DFT results

Compound  Space group  Case  Theory  Result  experimental value
MgAl2O4 (magnesium aluminate)  Imma  -  PBEsol  relative energy vs. the R3m polymorph -3.31 meV atom⁻¹  -
ZrSiS (zirconium silicon sulfide)  P4/nmm  -  PBE+D3(BJ)  bulk modulus B_0 140 GPa  bulk modulus = 141 GPa (tetragonal PbFCl-type, high-pressure synchrotron XRD)
Co4Fe7Ni3  P4/mmm  -  r²SCAN  electronic density of states near the Fermi level (within about 0.4 eV) 0.614 states/eV per atom; spin polarization near the Fermi level -57.52 %; maximum local spin moment 3.141 Bohr magnetons  -
AsGa4In2P5  Cm  -  PBEsol  formation energy -0.3 eV/atom  -
F3MgN3Pt3  Pm  biaxial ε_∥ = -1%, (001) plane  PBE  largest Pt–ligand distance in the first coordination shell 2.109 Å; strain perpendicular to the (001) plane 0.477 %  -
LuIn3  Pm-3m  -  PBE  average volume per atom 25 Å3/atom  volume = 23.59 Å³/atom (diffraction)
B2NP  P-6m2  -  PBE+D3(BJ)  computed band gap 0.5 eV  -
CoFe  Cmme  -  LAK  net spin moment 2.3 μ_B/atom  CoFe (CsCl type (B2), Pm-3m): saturation moment per atom = 2.35 μB (atomically ordered)
Mo3CrN4  C2/m  -  HSEsol  maximum local spin moment 2.231 Bohr magnetons  -
HgNa4P2  R-3m  -  PBEsol  computed smallest direct gap 1.077 eV  -
AsB2Ga2Sb3  Pm  -  PBEsol  formation energy 0.2 eV/atom  -
Bi3Ge4ScTe10  Pm  biaxial ε_∥ = +1.5%, (001) plane  PET-OMAD-S (machine-learned potential)  average volume per atom 31 Å3/atom  -
C2O6Sn  C222  -  PBE  computed band gap 2.1 eV  -
Na3In  I4/mmm  at 2 GPa  PBEsol  (V − V_0)/V_0 -10.02 %  -
orthorhombic ZnSnN2  Pna21  -  rev-vdW-DF2  computed smallest direct gap 0.237 eV  -
ordered Zr0.25Ti0.75Si  Pm  applied [001]–[010] shear of +0.75%  PBE  electronic density of states near the Fermi level (within about 0.2 eV) 0.314 states/eV per atom; strain energy 0.342 meV atom⁻¹; τ_shear 1.074 GPa  -
γ-copper(I) bromide  -  +1.6% uniaxial deformation along [110], cell otherwise fixed  BLYP  strain energy 1.079 meV atom⁻¹; tension-positive uniaxial stress 0.773 GPa  -
KScZr2O6  P4/mmm  -  MACE-MPA-0 (machine-learned potential)  average volume per atom 14 Å3/atom  -
PbTe2Zn  P3m1  -  PBE  formation energy -0.3 eV/atom  -
MgSiPAs  R3m  +3% biaxial strain in the (0001) plane  PBE+D3(BJ)  average volume per atom 23 Å3/atom  -
L11 CoPt  -  -1.5% axial strain in the [0001] direction  PBEsol  mean lateral strain ε_lat 0.359 %  -
InGaS2  P-6m2  -  PBE+D3  direction-averaged hole mass m_h (harmonic mean) 0.352 mₑ  -
Sr2CdInBi4  I-4m2  -  PBE  average volume per atom 32 Å3/atom  -
ordered GaP0.25As0.75  Cm  -  LAK  formation energy -0.5 eV/atom  -